Compound & Space group & Functional & V/N [Å³/atom] & experiment \\
\hline
Rb₂MgBr₂Cl₂ & I4/mmm & DFT-r2SCAN & 32.6 & - \\
SrSO₄ & Ia3̄d & DFT-PBEsol & 14.1 & SrSO4 (Pnma): volume = 12.83 Å³/atom (diffraction) \\